Computed values

PBE+D3(BJ) gives B1 indium monoarsenide (001) (thickness t = 16.9 Å) a D(E) averaged from about 0.2 eV below to about 0.2 eV above E_F of 0.585 states/eV per atom.
r2SCAN gives beta-manganese(II) pyrovanadate a largest local spin magnetic moment μ_spin of 4.356 μB. Experiment gives Mn2V2O7 (alpha, triclinic, P-1) an ordered moment of 5.19 μB (single crystal, for Mn, 4 K, single-crystal neutron diffraction refinement).
PBEsol+D3 gives the (010) surface of Hg2ZnTe3 (space group Imm2) (13.8 Å film) a theoretical VBM–CBM gap of 0.9 eV.
LDA gives AlScN₂ (110) (space group #123) (thickness t = 4.3 Å) (remark: doubtful: it includes the strain energy of another functional's geometry) a specific surface energy of 1.6 J/m^2.
HSE06 gives Cd₂PCl (11-20) (space group #156) (thickness t = 6.5 Å) an ionization energy of 5.8 eV.
PET-OMat-S (machine-learned potential) predicts that tantalum-site niobium in MoTa (space group #65) (on 1 of 16 sublattice sites) has a substitution energy E_sub of 0.1 eV.
RPBE gives the (11-20) surface of TaCu (space group R-3m) (9.7 Å film) a work function Φ of 3.6 eV.
PBEsol gives the neutral phosphorus vacancy (site 1 of 6) in Ga₃InB₂P₆ (space group #156) (36-atom host supercell) (remark: doubtful) a total magnetic moment per cell of 1 μB.
PBEsol predicts that Si substituting for Ge in ilmenite-type ZnGeO3 (space group R-3) (1 in 8) has a lattice parameter a of 4.963 Å, a lattice constant c of 13.83 Å, an average of the 6 shortest interatomic distances from the doping site of 1.817 Å and a change in cell volume per atom of -1.057 %.
SCAN predicts that neutral beryllium on the silicon site in BeZrSi (space group #63) (biaxial ε_∥ = +0.75%, (10-10) plane in the ordered lattice's basis, cell size 24 atoms, μ_i at pure-element values) (remark: doubtful: it includes the strain energy of another functional's geometry) has a defect formation enthalpy ΔH_f of 1.4 eV.
HSE06@PBE predicts that SnHfO₄ (100) (space group #65) (thickness t = 16.9 Å) has an E_vac − E_CBM of 5.5 eV.
AM05 predicts that Al₃P₂As (11-20) (space group #156) (thickness t = 7.9 Å) (remark: doubtful: it includes the strain energy of another functional's geometry) has a specific surface energy of 0.9 J/m^2.
revPBE gives the (100) surface plane of Cu₃Si (tricopper silicide) (space group #139) (thickness t = 7.2 Å) a theoretical VBM–CBM gap of 0.0 eV.
LDA predicts that SnSc₂O₅ (001) (space group #63) (thickness t = 15.7 Å) has an ionization energy of 5.6 eV.
PBEsol predicts that tetragonal iron hemiboride (101) (space group #140) (thickness t = 6.4 Å) has a specific surface energy of 3.1 J/m^2.
PBEsol gives the (100) surface of Ni2GeSi (space group P21) (4.6 Å film) a specific surface energy of 0.9 J/m^2.
HSE06@PBE predicts that the (110) surface plane of stishovite (silicon(IV) oxide) (space group #136) (thickness t = 5.9 Å) has a theoretical VBM–CBM gap of 6.0 eV. As measured, bulk SiO2 (P42/mnm) has an optical gap of 8.75 eV (single crystal, 290 K, optical absorption threshold).
PBEsol predicts that lithium-site magnesium in Hg₃Li (space group #194) (25% Mg-doped, under +1.2% (0001) epitaxial strain) (remark: doubtful) has a D(E) averaged from about 0.4 eV below to about 0.4 eV above E_F of 0.271 states/eV per atom.
r2SCAN+rVV10 predicts that cubic caesium hexafluoroaluminate has a cell volume per atom of 19 A^3/atom. As measured, it has a volume of 20.26 Å³/atom (diffraction).
PBE+D3(BJ) predicts that a two-dimensional crystal of TiHf₂S₆ (space group #12) (2L) has a theoretical VBM–CBM gap of 0.5 eV.
HSE06@PBE gives AlGaP₂ (11-20) (space group #160) (thickness t = 3.9 Å) an ionization energy of 6.3 eV.
PBEsol predicts that nitrogen-site carbon (next to 3 Mo and 3 W) in Mo₃WN₄ (space group #187) (on 1 of 16 sublattice sites) has a D(E) averaged from about 0.4 eV below to about 0.4 eV above E_F of 0.371 states/eV per atom.
PBE gives a neutral Al vacancy in AlIn3O6 (space group R3) (40-atom cell) an avg. 1NN radial relaxation around the defect (+ outward, − inward) of 0.233 Å and a largest host-atom relaxation distance of 0.267 Å.
rVV10 predicts that a two-dimensional crystal of TiHfS₂Se₂ (space group #10) (3L) has an E_vac − E_CBM of 5.6 eV.